When TiZrS4 (P-3m1, No. 164) ((0001) in-plane biaxial strain of -1.2%) is calculated with MACE-MPA-0+D3(BJ) (machine-learned potential), the V/N is 20.3 A^3/atom.
When ZnMgO2 (P3m1, No. 156) is calculated with PET-OMat-S (machine-learned potential), the V/N is 12.3 A^3/atom.
When TiTa2C3 (Immm, No. 71) ((010) in-plane biaxial strain of -1.5%) is calculated with DFT-PBE, the V/N is 10.6 A^3/atom.
We ran DFT-r2SCAN on In6Se7 (P21/m, No. 11) ([010] axis strained uniaxially by +0.8%) and found that its V/N is 26.5 A^3/atom. In experiments on unstrained In6Se7 (P21), the volume is 25.55 Å³/atom (diffraction).
We ran SevenNet-l3i5 (machine-learned potential) on GeSn3Si2N8 (C2, No. 5) ((001) in-plane biaxial strain of -1.5%) and found that its V/N is 12.6 A^3/atom.
We ran MS2 on GaMnSe2I (P2/m, No. 10) (remark: not the ground state) and found that its V/N is 27.0 A^3/atom.
When PbGe2C (R3m) is calculated with DFT-PBEsol, the V/N is 20.6 A^3/atom.
We ran DFT-PBEsol on Ga2AlScN4 (Pm, No. 6) and found that its V/N is 11.8 A^3/atom.
We ran DFT-r2SCAN on Pb2SnNb3O9 (P-3m1) (+1.6% biaxial strain in the (0001) plane) and found that its V/N is 13.4 A^3/atom.
We ran MACE-MPA-0 (machine-learned potential) on Zn2CdMgO4 (Cm, No. 8) and found that its V/N is 13.4 A^3/atom.
When CrTiC2 (R-3m, No. 166) ((11-20) in-plane biaxial strain of -1.5%) is calculated with DFT-PBEsol, the V/N is 8.8 A^3/atom.
When V2Nb2TaN5 (R3m, No. 160) is calculated with DFT-PBE, the V/N is 10.0 A^3/atom.